Computed values

r²SCANh predicts that CdGa4As4S (Cm) (remark: without LO-TO splitting) has a maximum zone-center phonon frequency (no LO-TO splitting) of 310 cm^-1.

r²SCAN+rVV10 gives Ti2Si2O7 (C2/m) (remark: without LO-TO splitting) a maximum zone-center phonon frequency (no LO-TO splitting) of 1188 cm^-1.

PBE0 predicts that tricalcium aluminate (I4/mmm) (remark: without LO-TO splitting) has a maximum zone-center phonon frequency (no LO-TO splitting) of 785 cm^-1.

r2SCAN gives SrCa3O4 (Pm-3m) (remark: without LO-TO splitting) a maximum zone-center phonon frequency (no LO-TO splitting) of 406 cm^-1.

r²SCAN+D4 gives GaSe2 (P-1) (remark: without LO-TO splitting) a maximum zone-center phonon frequency (no LO-TO splitting) of 315 cm^-1.

r²SCAN+rVV10 predicts that K4SnSe4 (Pnma) (remark: without LO-TO splitting) has a maximum zone-center phonon frequency (no LO-TO splitting) of 258 cm^-1.

r2SCAN predicts that defect chalcopyrite zinc aluminum telluride (remark: without LO-TO splitting) has a maximum zone-center phonon frequency (no LO-TO splitting) of 326 cm^-1.

r²SCAN+rVV10 predicts that Bi4TeS5 (C2/m) (remark: without LO-TO splitting) has a maximum zone-center phonon frequency (no LO-TO splitting) of 284 cm^-1.

r2SCAN gives Cu2CdSiSe2S2 (C2) (remark: without LO-TO splitting) a maximum zone-center phonon frequency (no LO-TO splitting) of 486 cm^-1.

r²SCANh gives Na2Zn2Si2O7 (Ama2) (remark: without LO-TO splitting) a maximum zone-center phonon frequency (no LO-TO splitting) of 1038 cm^-1.

B3LYP gives zincblende indium phosphide (remark: without LO-TO splitting) a maximum zone-center phonon frequency (no LO-TO splitting) of 288 cm^-1. When it is measured, the highest zone-centre phonon is 304 cm⁻¹ (at room temperature, by Raman scattering, on a single crystal).

r2SCAN gives AlSiCN (Pmn21) (remark: without LO-TO splitting) a maximum zone-center phonon frequency (no LO-TO splitting) of 860 cm^-1.